First-principles data

DFT-HSE06 run on Si3CO8 (space group C2) finished: calculated lowest direct bandgap = 7.997 eV
revM06 run on bromoform (CHBr3) (space group P63) finished: calculated band gap = 6.87 eV
MS2 run on AlGa3P2As2 (space group Fmm2), biaxial ε_∥ = +1.5%, (100) plane finished: energy difference ΔE with respect to the unstrained lattice = 5.262 meV per atom, average in-plane stress (tensile positive) = 2.560 GPa
SevenNet-0 (machine-learned potential) run on Hf2GeSiO8 (space group I-4) (remark: without LO-TO splitting) finished: ω_max(Γ) = 804 cm^-1
DFT-r2SCAN run on Zn2CdSe3 (space group Cmc21) finished: electron band mass = 0.12 mₑ
PBEsol+D3 run on AlGa2AgLa (space group I-4m2) finished: average volume per atom = 19.6 Å^3/atom
PET-OMAD-S (machine-learned potential) run on Cu2Mg2Ba3As4 (space group P-3m1), -1% uniaxial strain parallel to [11-20] finished: energy difference ΔE with respect to the unstrained lattice = 0.653 meV per atom, uniaxial tensile stress (negative in compression) = -0.832 GPa
DFT-r2SCAN run on ordered Hf1.5Ti0.5Pt3 (space group Amm2), biaxial ε_∥ = +1%, (001) plane finished: average volume per atom = 17.3 Å^3/atom
PET-OMat-S (machine-learned potential) run on Ta3Co5 (space group Cmmm) finished: arithmetic mean of the Voigt and Reuss shear moduli = 69.71 GPa, Young's modulus (Voigt–Reuss–Hill average) = 189.6 GPa, Poisson's ratio (Voigt–Reuss–Hill average) = 0.360, v_L (polycrystal) = 4.921 km s⁻¹, polycrystalline transverse sound velocity = 2.304 km s⁻¹, θ_D from the mean sound velocity = 326.5 K
rVV10 run on C10Br22 (space group P-1), -1.6% biaxial strain in the (100) plane finished: calculated band gap = 0.00 eV
mTASK run on GaSbSe (space group Cm), at a pressure of 1 GPa finished: calculated lowest direct bandgap = 2.434 eV
MACE-MPA-0 (machine-learned potential) run on TaTiCo6 (space group Pmm2) finished: formation energy = -0.18 eV atom⁻¹
DFT-r2SCAN run on ZnLiPtPd (space group I4/mmm) finished: arithmetic mean of the Voigt and Reuss shear moduli = 57.20 GPa, Young's modulus (Voigt–Reuss–Hill average) = 149.9 GPa, elastic stiffness constant C11 = 220.0 GPa, elastic stiffness constant C12 = 63.71 GPa, elastic stiffness constant C13 = 104.2 GPa, elastic stiffness constant C33 = 201.2 GPa
DFT-r2SCAN run on Ru3V (space group I4/mmm) finished: average DOS within approximately ±0.2 eV of the Fermi level = 1.053 states/eV per atom, mean magnitude of the group velocity on the Fermi surface = 4.445 10⁵ m/s
DFT-r2SCAN run on V5Se4 (space group I4/m), biaxial ε_∥ = +0.75%, (001) plane finished: average volume per atom = 16.1 Å^3/atom
mBEEF run on InBi (space group P4/nmm), +0.8% biaxial strain in the (110) plane finished: average volume per atom = 31.3 Å^3/atom; vs measured: unstrained InBi (P4/nmm): volume = 29.88 Å³/atom (diffraction)
DFT-HSE06 run on Tl2PtF6 (space group P-3m1), -1.5% uniaxial strain parallel to [1-100] finished: calculated lowest direct bandgap = 3.910 eV, median energy of optical excitations = 8.548 eV
DFT-r2SCAN run on Mg3BeS4 (space group I-42m), with the lattice vectors of BeCd3S4 finished: calculated lowest direct bandgap = 3.893 eV
DFT-PBEsol run on AlV3N (space group Cmcm) finished: calculated band gap = 0.00 eV
DFT-PBEsol run on Ta6HfP4 (space group P-6m2) finished: average DOS within approximately ±0.4 eV of the Fermi level = 0.655 states/eV per atom
MACE-MPA-0 (machine-learned potential) run on Sn3GeO8 (space group Immm), -1.6% biaxial strain in the (001) plane finished: average volume per atom = 11.5 Å^3/atom
DFT (LDA) run on CoMoNb (space group I4mm) finished: calculated band gap = 0.00 eV
DFT-PBEsol run on AlAuSc (space group P-62c), biaxial ε_∥ = -1.6%, (10-10) plane finished: average volume per atom = 17.8 Å^3/atom
MACE-MPA-0 (machine-learned potential) run on InAgCu7 (space group Imm2) finished: frequency of the lowest Γ-point optical mode (negative values denote imaginary frequencies) = 76.84 cm^-1
DFT-PBEsol run on C3H12AlN (space group R3m) finished: calculated lowest direct bandgap = 5.294 eV
DFT-PBEsol run on Ti5WRe4 (space group P4/mmm), at 4 GPa finished: elastic stiffness constant C33 = 348.5 GPa, elastic stiffness constant C44 = 69.84 GPa, Poisson's ratio (Voigt–Reuss–Hill average) = 0.365, v_L (polycrystal) = 5.138 km s⁻¹, polycrystalline transverse sound velocity = 2.369 km s⁻¹, θ_D from the mean sound velocity = 325.3 K
revTPSS run on Al6ScMg (space group P4/mmm), biaxial ε_∥ = -0.5%, (001) plane finished: average DOS within approximately ±0.2 eV of the Fermi level = 0.390 states/eV per atom, energy difference ΔE with respect to the unstrained lattice = 0.553 meV per atom, average in-plane stress (tensile positive) = -0.914 GPa
r2SCAN0 run on ZnCu2Ba2O2S2 (space group I4/mmm) finished: calculated lowest direct bandgap = 2.996 eV
DFT-r2SCAN run on CoYGe2 (space group Cmcm) finished: bulk modulus K = 114 GPa
SevenNet-0 (machine-learned potential) run on Mn2NbZr (space group P4/mmm) (remark: without LO-TO splitting) finished: ω_max(Γ) = 219 cm^-1
mBJ run on ilmenite-type zinc metagermanate, biaxial ε_∥ = -0.75%, (11-20) plane finished: calculated lowest direct bandgap = 4.642 eV
DFT-HSE06 run on Bi2Sr2O2Se3 (space group C2/m), biaxial ε_∥ = -1.5%, (001) plane finished: unit cell dimension a = 13.39 Å, unit cell dimension b = 4.032 Å, unit cell dimension c = 9.628 Å, D_calc = 6.549 g/cm3, mean NN distance = 2.433 Å, minimum first-shell distance around Sr = 2.455 Å